{"compound": "Sc3As2S", "space_group": "Immm, #71", "system": "under biaxial strain of -3% in the (100) plane", "method": "r2SCAN", "cell length a [angstrom]": 3.883, "cell length b [angstrom]": 5.232, "c-axis lattice parameter [angstrom]": 11.09, "density [g/cm^3]": 4.668, "mean nearest-neighbour distance [angstrom]": 2.616, "shortest center-to-vertex distance in the Sc coordination polyhedron [angstrom]": 2.616}
{"compound": "eta-AuSn4", "space_group": "Ccce, #68", "measured": "a = 6.516 Å (298 K, Bond X-ray diffractometry, on the paper's own axes); AuSn4 (η, PtSn4 type, Aea2): density 9.2 g/cm³", "method": "r2SCAN", "cell length a [angstrom]": 6.490, "cell length b [angstrom]": 12.03, "c-axis lattice parameter [angstrom]": 6.533, "density [g/cm^3]": 8.747, "mean nearest-neighbour distance [angstrom]": 2.891, "mean bond length at the Au site for 8-fold coordination [angstrom]": 2.896}
{"compound": "InAlO3", "space_group": "R3m", "system": "at 6 GPa", "method": "r2SCAN", "cell length a [angstrom]": 3.213, "c-axis lattice parameter [angstrom]": 17.78, "density [g/cm^3]": 5.947, "mean nearest-neighbour distance [angstrom]": 1.918, "shortest center-to-vertex distance in the Al coordination polyhedron [angstrom]": 1.855, "longest Al bond length in the first coordination shell [angstrom]": 1.870}
{"compound": "MgGa2SnN4", "space_group": "I-42m", "method": "r2SCAN", "cell length a [angstrom]": 4.648, "c-axis lattice parameter [angstrom]": 9.338, "density [g/cm^3]": 5.573, "mean nearest-neighbour distance [angstrom]": 1.994}